| compound | symmetry | case | lab value | functional | remark | computed energy band gap [eV] |
|---|---|---|---|---|---|---|
| tetragonal BeMoO4 | No. 82 | - | - | HSE06 | - | 5.6 |
| Al7IrW12O48 | P1 | - | - | HSE06 | - | 1.7 |
| triclinic GdGa18B5N24 | No. 1 | - | - | HSE06 | - | 3.1 |
| rhombohedral Ni3TeO6 | No. 146 | - | band gap = 2.6 eV (single crystal, optical transmittance) | HSE06 | - | 3.5 |
| tetragonal BaZrO2Te | No. 99 | - | - | G0W0 with spin-orbit coupling | - | 1.9 |
| Cs3HgInTeS3 | P21/c | - | - | r²SCAN | - | 2.0 |
| orthorhombic AgCuGaAlS4 | No. 17 | - | - | HSE06 | - | 2.5 |
| rhombohedral K3Bi3SnS8 | No. 166 | - | - | G0W0 with spin-orbit coupling | - | 2.1 |
| monoclinic Pd3Cu21Ag2Au10 | No. 12 | - | - | r²SCAN | - | 0.0 |
| monoclinic GdVAs30Te16Se32 | No. 8 | - | - | HSE06 | - | 1.0 |
| cubic Mg2Ti3O8 | No. 212 | - | - | HSEsol | - | 5.3 |
| orthorhombic LiGdSi2N4 | No. 29 | - | - | HSE06 | - | 4.4 |
| CaLa2SnO6 | P21/c | - | - | HSE06 | - | 5.9 |
| In5SbAs2P2 | C2 | - | - | HSE06 | - | 0.7 |
| orthorhombic Ba2Ge5N8 | No. 31 | - | - | HSE06 | - | 3.5 |
| monoclinic PbBi2O4 | No. 3 | - | - | HSE06 | - | 2.7 |
| orthorhombic Rb2AgVSe4 | No. 70 | - | - | HSE06 | - | 2.0 |
| trigonal YBi2I3 | No. 157 | - | - | HSE06 | - | 1.9 |
| triclinic Cs7InAs8S16 | No. 1 | - | - | HSE06 | - | 2.2 |
| tetragonal (CO2)(SO2F2) | No. 101 | - | - | HSE06 | - | 7.7 |
| Na2O | Fm-3m | - | - | HSE06 | - | 3.6 |
| orthorhombic MgBe2SeS2 | No. 44 | - | - | HSE06 | - | 3.1 |
| rock-salt YN | - | - | band gap = 1.5 eV | r²SCAN+rVV10 | - | 0.5 |
| orthorhombic ScInTiO5 | No. 62 | - | - | HSE06 | - | 4.5 |
| Ca2TeSe | R-3m | - | - | r²SCAN+rVV10 | - | 1.9 |
| triclinic Zn3Al4O9 | No. 2 | - | - | HSE06 | - | 4.9 |
| triclinic LiGaSiTeS3 | No. 1 | - | - | r²SCAN | - | 2.9 |
| orthorhombic Lu2Co3O7 | No. 58 | - | - | HSE06 | - | 1.1 |
| cubic Sc3HfAs4 | No. 221 | - | - | r²SCAN | - | 0.0 |
| triclinic Ba8Cd8O15(O2) | No. 1 | spin polarization neglected | - | r²SCAN | - | 1.6 |
| monoclinic NaCaPr6Ni16In16 | No. 12 | - | - | PBEsol | 4f levels left out | 0.0 |
| GdSb8(BF4)7F36 | Pm | - | - | HSE06 | - | 5.1 |